Calculated properties

When a (001) film of Ag2In (about 12 Å thick ({0001} on the underlying hexagonal axes), with Ga for the outermost In) is calculated with PBEsol, the mean distance to the nearest neighbour is 2.877 Å, the height between the outermost atoms is 9.558 Å and the distance from a replaced site to the nearest atom of the rest of the film is 2.865 Å. Experiment gives Li2O (Fm-3m) a band gap of 8.0 eV. When dilithium oxide in Fm$\bar{3}$m is calculated with LDA, the calculated widest gap near the Fermi level is 5.427 eV and the calculated gap between filled and empty levels is 5.427 eV. When a neutral N vacancy defect (site 4 of 6) in Al$_2$ScN$_3$ in P3m1 (48-atom supercell, elemental reference states) is calculated with PET-OMat-S (machine-learned potential), the formation energy is 3.98 eV. When HMgOF in Pmn2$_1$ is calculated with HSE06, the calculated band gap is 7.05 eV. We ran PET-OMat-S (machine-learned potential) on PdRh$_3$(110) in P4/mmm (3.8 Å slab) and found that its surface energy is 2.14 J/m2. When an Ag dopant on a Ni site (14-fold site) in Al$_4$Ni$_5$Sc in P4/mmm (1-in-20 replacement) is calculated with TM, the density of states within about 0.4 eV of the Fermi level is 0.496 states/eV per atom. Experiment gives Pt3Fe (Pm-3m) an ordered moment of 3.3 μB (for Fe, neutron diffraction). We ran HISS on Pt$_3$Fe in P4/mmm and found that its density of states within about 0.4 eV of the Fermi level is 0.434 states/eV per atom and its largest spin moment on one atom is 3.978 μB. When Bi substituting for Sn in HfCuSn in I4/mmm (1 in 10) is calculated with r2SCAN, the substitution energy is 0.74 eV. When a neutral Zn vacancy defect (site 5 of 7) in ordered Mg$_{0.125}$Zn$_{0.875}$O in Cm (32-atom supercell) is calculated with r2SCAN, the mean outward shift of the defect site's first shell of neighbours is 0.171 Å and the largest shift of a host atom is 0.192 Å. When ordered Mg$_{0.5}$Hg$_{0.5}$I(11$\bar{2}$0) in R$\bar{3}$m (12.3 Å slab) is calculated with AM05 (remark: doubtful: it includes the strain energy of another functional's geometry), the surface energy is 0.10 J/m2. When the neutral Cu interstitial in ZnCdMg$_4$Se$_6$ in P2/m (48-atom supercell) is calculated with PBEsol+D3(BJ), the calculated widest gap near the Fermi level is 0.842 eV and the calculated gap between filled and empty levels is 0.000 eV. We ran r2SCAN on the (11-20) surface of BaAgZn2 in R3m (4.5 Å film) and found that its density of states within about 0.2 eV of the Fermi level is 0.898 states/eV per atom. We ran HSE06 on SnGeSi$_2$O$_8$ in P2 and found that its lattice constant a is 4.315 Å, its lattice constant b is 5.260 Å and its lattice constant c is 4.746 Å. When a Bi dopant on an As site (next to 3 Ga and 1 In) in ordered In$_{0.5}$Ga$_{0.5}$As in Pmm2 (1-in-12 replacement) is calculated with r2SCAN, the substitution energy is 1.04 eV. When CoZr$_2$S$_4$(010) in Cm (7.2 Å slab) is calculated with HSE06 (remark: doubtful), the calculated band gap is 0.59 eV. We ran r2SCAN+D3(BJ) on neutral interstitial Y in barium yttrium oxide in Fd$\bar{3}$m (28-atom supercell) and found that its largest spin moment on one atom is 0.084 μB.